Calculated properties

HfMo3C2N2 (space group C2/m) by HSE06 → cell volume per atom 10.6 Å3/atom
GaCoFeTi (space group F-43m, #216) by AM05 → cell volume per atom 11.7 Å3/atom
PdGe (space group F-43m) by r2SCAN → cell volume per atom 21.7 Å3/atom [measured: PdGe (Pnma): volume = 15.75 Å³/atom (diffraction)]
B4NP2As (space group Pm, #6) by PET-OMAD-S (machine-learned potential) → cell volume per atom 10.5 Å3/atom
CdCs2ClI3 (space group Immm, #71) by PET-OMat-S (machine-learned potential) → cell volume per atom 45.8 Å3/atom
PdPt2Se6 (space group P-31m, #162), P-31m ordering, 33% unlike pairs by r²SCAN+D3(BJ) → cell volume per atom 20.5 Å3/atom
W3V (space group Immm, #71), biaxial ε∥ = -1.6%, (010) plane by r2SCAN → cell volume per atom 15.0 Å3/atom
RhV4Nb (space group F-43m, #216), -1.5% [001] uniaxial strain by r2SCAN → cell volume per atom 14.2 Å3/atom
Ta2ReS6 (space group Cm) by r²SCAN+D3(BJ) → cell volume per atom 18.5 Å3/atom
ordered ReAl0.5Ga0.5Si (space group I-4m2, #119) by PBEsol → cell volume per atom 13.5 Å3/atom
Al2FeTi4O (space group P-3m1, #164) by SevenNet-l3i5 (machine-learned potential) → cell volume per atom 14.7 Å3/atom
InGaPAs (space group Pmm2), -0.8% biaxial strain in the (001) plane by r2SCAN → cell volume per atom 24.0 Å3/atom
TiNaS2 (space group P-3m1, #164), P = 5 GPa by SCAN+rVV10 → cell volume per atom 16.8 Å3/atom [measured: TiNaS2 (R-3m) at ambient pressure: volume = 17.87 Å³/atom (diffraction)]
ordered HfPtS1.5Se2.5 (space group P3m1, #156), P = 2 GPa by MACE-MPA-0+D3(BJ) (machine-learned potential) → cell volume per atom 20.7 Å3/atom
BaCa2Zn11 (space group Immm) by HSE06 → cell volume per atom 19.8 Å3/atom
Mg2GeSe4 (space group Fd-3m, #227), biaxial ε∥ = +0.75%, (001) plane by r2SCAN → cell volume per atom 23.2 Å3/atom
B2 TiNi (space group Pm-3m, #221), P = 16 GPa by vdW-DF-cx → cell volume per atom 12.2 Å3/atom [measured: TiNi (P21/m) at ambient pressure: volume = 13.68 Å³/atom (diffraction)]
SrAlGeH (space group P3m1) by rev-vdW-DF2 → cell volume per atom 19.7 Å3/atom
AlCuAg2 (space group P4/mmm, #123) by PET-OMat-S (machine-learned potential) → cell volume per atom 15.6 Å3/atom
BNH5Br (space group Cmc2_1, #36) by LDA → cell volume per atom 9.4 Å3/atom
ordered Sc0.6In0.4N (space group Immm, #71) by PET-MAD-S 1.6 (machine-learned potential) → cell volume per atom 11.8 Å3/atom
NiAg8 (space group I4/mmm, #139), biaxial ε∥ = +1.5%, (001) plane by r²SCAN+rVV10 → cell volume per atom 16.3 Å3/atom
TaCu3S3Te (space group R3m, #160), +1% [1-100] uniaxial strain by HSE06 → cell volume per atom 22.9 Å3/atom
LaCsGe2O6 (space group P4/mmm, #123) by r2SCAN → cell volume per atom 12.0 Å3/atom
AgKO2 (space group Cmcm, #63) by PBEsol → cell volume per atom 18.7 Å3/atom
Ca2ZrSnS6 (space group P21/c) by PET-OMat-S (machine-learned potential) → cell volume per atom 22.6 Å3/atom
Y5Cu4Ga (space group P4/mmm), +1.2% uniaxial strain along [001] by r2SCAN → cell volume per atom 21.3 Å3/atom
Ti3TaC2Ge2 (space group Pmm2, #25) by r2SCAN → cell volume per atom 14.3 Å3/atom
ZrCuSn (space group Pnma) by r2SCAN → cell volume per atom 18.7 Å3/atom
PdO2F2 (space group P-1, #2) by rev-vdW-DF2 → cell volume per atom 12.8 Å3/atom
C2H8ClN5O (space group P-1, #2) by HSE06+D3 → cell volume per atom 9.5 Å3/atom [measured: volume = 9.67 Å³/atom (120 K, diffraction)]
VSnO2 (space group R-3m) by HSE06 → cell volume per atom 13.6 Å3/atom